## alpha-MnNaO2 (C2/m)
r2SCAN+U results
cell volume per atom: 10.8 Å3/atom
measured: volume 10.70 Å³/atom (diffraction)

## LaRhIn2 (Cmcm)
r2SCAN+rVV10 results
rigidity modulus: 30 GPa
modulus of elasticity: 81 GPa

## Hf3GeO8 (I-42m)
HSE results
calculated smallest direct gap: 6.57 eV

## TaCu3TeSe2S (Cm)
r2SCAN+rVV10 with independent particles and HSE06's gap results
polarization-dependent absorption edge shift: 0.12 eV
high-frequency dielectric constant ε∞ in the independent-particle approximation: 7.45
theoretical maximum solar cell efficiency for a film 500 nm thick: 5.6 %
α at λ = 589 nm: 0.00 per μm

## A15 IrMo3
r²SCAN results
rigidity modulus: 120 GPa
modulus of elasticity: 317 GPa

## HfP2S6 (Fdd2)
BSE on r2SCAN results
S K-edge linear dichroism: 0.45 Mb
Bethe-Salpeter exciton binding energy Eb of the first S 1s absorption peak: 1.1 eV

## chalcopyrite ZnGeP2 (I-42d)
r2SCAN+rVV10 results
calculated EP at the smallest direct gap: 0.00 eV

## AgPd5Sc2 (Pbam)
r²SCAN results
crystallographic density Dx: 9.50 g/cm³
ΔE vs. competing phases: -31 meV per atom
cohesive energy per atom: 4.75 eV atom⁻¹
DOS at EF: 0.21 per eV per atom

## SrCa2(PO4)2 (R-3)
HSE results
cell volume per atom: 12.0 Å3/atom

## CdMgSeS (P3m1)
Boltzmann equation in r2SCAN results
r2SCAN BTE coherent share of κ_lat at 300 K: 0.70 %
κL,max/κL,min at 300 K (r2SCAN, BTE): 1.42
smallest eigenvalue of the κL tensor at 300 K (r2SCAN-BTE): 7.53 W/(m·K)
r2SCAN BTE mode-averaged phonon linewidth normalized by frequency at 300 K: 1.31 %
direction-averaged lattice contribution to the thermal conductivity at 300 K from Boltzmann transport theory at the r2SCAN level: 9.64 W/(m·K)

## Ta3AlN4 (Pm-3m)
r2SCAN, for the best-conducting or the mean polarisation results
remark: above a zero of ε1 at 4.10 eV that is too damped to count
lowest plasmon energy for the most conductive or the average polarisation: 16.00 eV

## perovskite ZrCaS3
r2SCAN's bands fitted to HSE06's (with spin-orbit coupling) results
band-gap energy of the bands employed, from HSE06 with spin-orbit coupling (SOC): 1.99 eV